{"formula": "CaTi2GeO6", "sg": "Fm-3m", "case": "P = 3 GPa", "xc": "PBEsol", "remark": "doubtful", "hole mass (harmonic mean over directions) [m_e]": 1.256}
{"formula": "MgAu2Al", "sg": "P63/mmc", "case": "ε_[0001] = -3%, uniaxial", "xc": "EAM (force field)", "volume [Å³ per atom]": 19.1}
{"formula": "indium(II) sulfide (InS)", "sg": "C2/m", "case": "+1% (010) biaxial strain", "xc": "CHGNet 0.3.0+D3(BJ) (machine-learned potential)", "remark": "doubtful: it relaxed to a cell whose proportions differ from the given one's by over 8%; without LO-TO splitting", "highest zone-center phonon frequency [cm⁻¹]": 166, "measured": "unstrained InS (Pnnm): highest zone-centre phonon 317.6 cm⁻¹ (single crystal, 300 K, Raman scattering)"}
{"formula": "MoTiS4", "sg": "P-3m1", "case": "+3% (0001) biaxial strain", "xc": "PBE+D3(BJ)", "remark": "doubtful: the average over energy may be far from the value at the Fermi level itself, and can even change the other way", "density of states within about 0.4 eV of the Fermi level [states/eV per atom]": 0.243}